Mn-Fe-Pd-Ni compound MnFePdNi in P4mm, (110) surface plane, thickness t = 7.6 Å / GGA-PBEsol / ⟨dNN⟩ 2.458 Å / slab thickness between the outermost nuclei 6.101 Å / smallest interatomic separation 2.375 Å
Si2Ge2H, 2D form, F substitution at the outermost H sites / GGA-PBEsol / theoretical lowest direct bandgap 0.435 eV
ullmannite-type PdSbSe / PET-OMat-S (machine-learned potential) / cell volume per atom 22 Å3/atom [experiment: volume = 21.08 Å³/atom (diffraction)]
beta-tin Si(001) slab, thickness t = 22.4 Å / r²SCAN / work function 4.4 eV [experiment: Si (Fd-3m): work function = 4.8 eV (single crystal, (001) face, clean 2x1 reconstructed surface, doping below 1e18 cm-3, photoemission yield spectroscopy)]
ZrGeTe4(110) slab in Cmc2_1, thickness t = 7.7 Å / LDA / theoretical lowest direct bandgap 0.547 eV
rutile-type RuO2, neutral C in an interstitial position, in the ruthenium-rich limit, using a cell of 24 atoms / PET-MAD-S 1.6 (machine-learned potential) / formation energy 2.9 eV
Zr2Zn in I4/mmm, (100) surface, 4.9 Å film / GGA-PBE / work function 3.5 eV
RuCoGeSi(100) slab in P2_1, thickness t = 9.3 Å / GGA-PBE (remark: doubtful: it includes the strain energy of another functional's geometry) / surface energy per unit area 1.5 J m⁻²
MoSSe in Cm, 2D form, 1-layer slab / HSE06@PBE / E_vac − E_VBM 5.7 eV
cubic GaP, P-site Te, 1/16 substitution / GGA-PBEsol / unit cell dimension a 5.473 Å / ⟨dNN⟩ (dopant site, 4-fold coordination) 2.650 Å / relative change in volume per atom 2.178 %
AlSb in F-43m / GGA-PBE / cell volume per atom 30 Å3/atom [experiment: volume = 28.86 Å³/atom (diffraction)]
cobalt nickel silicide Co2NiSi6 in Immm, (100) surface plane, thickness t = 3.8 Å / SevenNet-0 (machine-learned potential) / surface energy per unit area 1.1 J m⁻²
gallium aluminum nitride Ga5AlN6 in P31m, (10-10) surface plane, thickness t = 4.8 Å / r²SCAN / E_vac − E_VBM 5.8 eV
ordered Ti0.5Zr0.5N in P4/mmm / GGA-PBE / unit cell dimension a 3.148 Å / c 4.440 Å
Bi2SSeTe in R3m / HSE06@PBE / theoretical lowest direct bandgap 0.332 eV
RuCuAl4 in R-3m / LDA / electronic density of states near the Fermi level (within about 0.2 eV) 0.368 states/eV per atom